DFT results

PtRhO4 in Cmmm; r2SCAN meta-GGA; density 9.42 g/cm³; cohesive energy 4.52 eV/atom; states at Fermi level 0.386 per eV per atom
LiIO3 in Pna21; HSE06 hybrid DFT; calculated least direct gap 5.32 eV; calculated band gap with spin-orbit coupling 5.24 eV; vs experiment: LiIO3 (P63): band gap = 4.37 eV (298 K)
CdAgLa in P-62m; GGA-PBEsol; logarithmic mean energy of the phonons that couple 8.7 meV; London penetration depth without defects 75 nm; coherence length without defects 125 nm; spread of the superconducting gap over the Fermi surface 35 %; product of λ and the phonons' mean square energy 67 meV²
rhombohedral Bi2Se3 in R-3m; r2SCAN+D4 (remark: without LO-TO splitting); highest zone-center phonon frequency 183 cm-1; vs experiment: highest zone-centre phonon = 173 cm⁻¹ (Raman)
RbCsS in P4/nmm; GGA-PBEsol; volume 37 Å³/atom
CuPdMgLi in F-43m; r2SCAN meta-GGA; volume 14 Å³/atom
Sr2Mg3Al in P63/mmc; r2SCAN, for the best-conducting or the mean polarisation; energy of the lowest plasmon for the best-conducting or the mean polarisation 10.18 eV
ZrMgN2 in I4_1/amd; an optimally tuned hybrid (PBE-based); tuned share of exact exchange at short range 16.6 %; spread of the Wannier function that it's tuned on 1.98 Å²